First-principles data

| formula | symmetry | case | functional | volume [Å³/atom] | expt. |
|---|---|---|---|---|---|
| CeEuAl2O6 | P4/mmm, #123 | - | PBE | 10.7 | - |
| TlAlSi2Te6 | P312 | - | HSEsol | 30.1 | - |
| Cs2NaGaF6 | Fm-3m | - | PBE | 17.4 | - |
| ReSbTe | C2/m, #12 | - | r²SCAN+rVV10 | 24.6 | - |
| La3MgAlS7 | P63, #173 | non-spin-polarized | HSE06 | 23.0 | - |
| Ba2SnOS3 | P21/m, #11 | - | r²SCAN+rVV10 | 28.0 | - |
| Ti12O7 | P312 | - | r²SCAN | 11.6 | - |
| monoclinic KNH2 | P21/m, #11 | - | PBE | 14.1 | volume = 13.86 Å³/atom (diffraction) |